Q: What does DFT (PBE) give for HfV$_4$C$_2$N$_3$ (space group R3m, rhombohedral) (at 8 GPa)?
A: The average volume per atom is 9.3 A^3/atom.

Task: estimate the EAM (force field) result for Pt2AuAg (space group Pmm2).
Answer: average volume per atom 15.7 A^3/atom

Q: What does DFT (PBE) give for ZrMoN$_2$ (space group P$\bar{3}$m1, trigonal)?
A: The average volume per atom is 11.2 A^3/atom.

Q: What does DFT (PBEsol) give for monoclinic hafnium(IV) oxide (space group P2$_1$/c, monoclinic) (+1.2% biaxial strain in the (001) plane)?
A: The average volume per atom is 11.4 A^3/atom.
Measurements on unstrained HfO2 (P21/c) find a volume of 11.53 Å³/atom (diffraction).

Task: estimate the SevenNet-l3i5 (machine-learned potential) result for AlTiY2O6 (space group P4/mmm).
Answer: average volume per atom 11.0 A^3/atom

Q: What does DFT (r2SCAN) give for MgAu$_2$Al (space group P6$_3$/mmc, hexagonal) (-3% uniaxial strain along [0001])?
A: The average volume per atom is 17.5 A^3/atom.

Q: What does MACE-MPA-0 (machine-learned potential) give for Nb$_2$S$_5$ (space group I4/mmm, tetragonal)?
A: The average volume per atom is 35.3 A^3/atom.

Task: estimate the DFT (PBE) result for AlCu (space group R$\bar{3}$m, rhombohedral) (+2.4% biaxial strain in the (10-10) plane).
Answer: average volume per atom 14.1 A^3/atom
When unstrained AlCu (C2/m) is measured, the volume is 14.03 Å³/atom (diffraction).

Q: What does MACE-MPA-0 (machine-learned potential) give for CdMnTe$_2$ (space group Cm, monoclinic) (+3.6% uniaxial strain along [010])?
A: The average volume per atom is 35.2 A^3/atom.

Q: What does SevenNet-l3i5 (machine-learned potential) give for RbLaIrO$_4$ (space group I4mm, tetragonal)?
A: The average volume per atom is 14.7 A^3/atom.

Task: estimate the WC result for Pb$_2$SeTe (space group P3m1, trigonal).
Answer: average volume per atom 38.5 A^3/atom

Task: estimate the DFT (PBEsol) result for RuCoNiAl$_6$ (space group P3m1, trigonal).
Answer: average volume per atom 15.3 A^3/atom

Task: estimate the DFT (PBEsol) result for GaAl (space group R$\bar{3}$m, rhombohedral) (+3% biaxial strain in the (10-10) plane).
Answer: average volume per atom 16.8 A^3/atom

Q: What does DFT (PBEsol) give for GaAl$_4$P$_5$ (space group R3m, rhombohedral)?
A: The average volume per atom is 20.4 A^3/atom.

Q: What does DFT (LDA) give for SnSiC$_2$ (space group P3m1, trigonal)?
A: The average volume per atom is 12.6 A^3/atom.

Task: estimate the revPBE result for cubic BaZrO3 (space group Pm-3m).
Answer: average volume per atom 15.3 A^3/atom
Experiment gives BaZrO3 (Pm-3m) a volume of 14.73 Å³/atom (diffraction).

Task: estimate the LAK result for KNbO$_3$ (potassium metaniobate) (space group Pm$\bar{3}$m, cubic) (+0.75% biaxial strain in the (001) plane).
Answer: average volume per atom 13.5 A^3/atom
In the lab, unstrained KNbO3 (P4mm) shows a volume of 12.98 Å³/atom (diffraction).

Q: What does DFT (PBEsol) give for PbNi$_2$O$_3$ (space group Cmmm, orthorhombic) (at 6 GPa) (remark: doubtful)?
A: The average volume per atom is 12.5 A^3/atom.

Task: estimate the BLYP result for BaFeO3 (space group Pm-3m) (no spin).
Answer: average volume per atom 12.5 A^3/atom
As measured, BaFeO3 (R3m) has a volume of 13.08 Å³/atom (293 K, diffraction).

Task: estimate the rigid-ion Morse (force field) result for Sr$_2$ZrSnO$_6$ (space group I4/m, tetragonal) (-1.6% uniaxial strain along [001]).
Answer: average volume per atom 13.6 A^3/atom

Task: estimate the MACE-MPA-0 (machine-learned potential) result for In$_6$P$_5$As (space group Cm, monoclinic).
Answer: average volume per atom 27.0 A^3/atom

Task: estimate the PBEsol+D3(BJ) result for Zn3S2Se (space group P3m1) (P3m1 order with 17% unlike pairs).
Answer: average volume per atom 19.7 A^3/atom

Q: What does PET-OMAD-S (machine-learned potential) give for Sc$_8$AlGaN$_{10}$ (space group R$\bar{3}$m, rhombohedral)?
A: The average volume per atom is 10.7 A^3/atom.

Q: What does PET-OMAD-S (machine-learned potential) give for Pb3VN3 (space group Cmcm)?
A: The average volume per atom is 18.2 A^3/atom.